When KLaHf2O6 (space group I-42m) (+3% axial strain in the [001] direction) is calculated with PBEsol, the calculated E_gap is 4.05 eV.
We ran PBE on Zr2NbO6 (space group P-3m1) (+2% (0001) biaxial strain) and found that its average volume per atom is 11.0 Å3/atom.
We ran LDA on Ni2AuSn (space group P42/mmc) and found that its near-Fermi-level density of states (DOS, window half-width ≈ 0.4 eV) is 0.629 states/eV per atom.
When Ag2Na2PF (space group P4mm) (P = 10 GPa) is calculated with optB88-vdW, the near-Fermi-level density of states (DOS, window half-width ≈ 0.2 eV) is 0.249 states/eV per atom.
We ran PBEsol on WMoSi4 (space group C2/m) (-2% biaxial strain in the (001) plane) and found that its near-Fermi-level density of states (DOS, window half-width ≈ 0.2 eV) is 0.088 states/eV per atom, its strain energy per atom is 19.05 meV/atom and its average in-plane stress (tensile positive) is -11.55 GPa.
When NiAl6 (space group I4/mmm) is calculated with PBE, the near-Fermi-level density of states (DOS, window half-width ≈ 0.2 eV) is 0.373 states/eV per atom.
We ran PBE on ordered Ga0.5Al0.5N (space group P3m1) (+0.75% (0001) biaxial strain) and found that its average volume per atom is 11.3 Å3/atom.
When KLaZr2O6 (space group P4/mmm) (constrained to the KLaTi2O6 lattice) is calculated with PBEsol (remark: without LO-TO splitting), the top zone-centre optical mode is 1024 1/cm.
We ran WC on wurtzite BP and found that its hole eff. mass (directional harmonic avg.) is 0.363 m_0, its G_VRH is 164.1 GPa, its polycrystalline Young's modulus (Hill) is 372.9 GPa, its single-crystal elastic constant C11 is 414.0 GPa and its single-crystal elastic constant C12 is 64.13 GPa. As measured, BP (F-43m) has a shear modulus of 136 GPa and a Young's modulus of 324 GPa.
When Sn2PbSi (space group Pmm2) is calculated with PBE (remark: doubtful), the near-Fermi-level density of states (DOS, window half-width ≈ 0.2 eV) is 0.136 states/eV per atom.
When NaMnO2 (space group P2/c) (-2.4% (010) biaxial strain) is calculated with PBEsol (remark: doubtful), the hole eff. mass (directional harmonic avg.) is 0.816 m_0.
When ordered AuCl0.5I0.5 (space group Amm2) is calculated with HSE06+SOC, the calculated direct gap E_g,dir is 0.731 eV.
We ran PBE on Hf3TaSi8 (space group C222) and found that its average volume per atom is 15.8 Å3/atom.
When WS2 (space group R3m) is calculated with LDA, the calculated E_gap is 0.88 eV. Experiment gives it an optical gap of 2.07 eV (3R).
We ran PBEsol on ferroelectric LiTaO3 (space group R3c) (-0.8% axial strain in the [0001] direction) and found that its average volume per atom is 10.5 Å3/atom. In experiments on unstrained LiTaO3 (R3c), the volume is 10.57 Å³/atom (293 K, diffraction).
When AgInPCl (space group P3m1) (+1.5% (10-10) biaxial strain) is calculated with PBE, the wavenumber of the lowest-lying optical phonon at the Brillouin zone centre (negative if imaginary) is 21.73 1/cm.
We ran PBE on SrZrFe4 (space group F-43m) and found that its magnetization M is 1.24 Bohr magnetons per atom.
When ordered Ta0.5Nb0.5C (space group R-3m) (+1.2% (0001) biaxial strain) is calculated with LDA, the near-Fermi-level density of states (DOS, window half-width ≈ 0.2 eV) is 0.358 states/eV per atom and the Fermi velocity averaged over the Fermi surface is 7.093 10⁵ m/s.
When SrFe2ZrO6 (space group P4/mmm) is calculated with MACE-MPA-0 (machine-learned potential) (remark: without LO-TO splitting), the top zone-centre optical mode is 656 1/cm.
When HfSiO4 (space group C2/m) is calculated with PET-MAD-S 1.6 (machine-learned potential), the average volume per atom is 12.0 Å3/atom. Measurements on HfSiO4 (I41/amd) find a volume of 10.73 Å³/atom (diffraction).
We ran PBE on Pb2BiTaO6 (space group Pmm2) (remark: doubtful: it includes the strain energy of another functional's geometry) and found that its E_form is -1.71 eV atom⁻¹.
When Ag3Cu3Sn2 (space group Pmm2) is calculated with LDA, the near-Fermi-level density of states (DOS, window half-width ≈ 0.2 eV) is 0.265 states/eV per atom.
We ran EAM (force field) on FePtNi6 (space group Fm-3m) (-4.5% uniaxial strain along [111]) and found that its average volume per atom is 10.9 Å3/atom.
We ran r²SCAN+rVV10 on PdIn3 (space group Immm) and found that its near-Fermi-level density of states (DOS, window half-width ≈ 0.2 eV) is 0.373 states/eV per atom.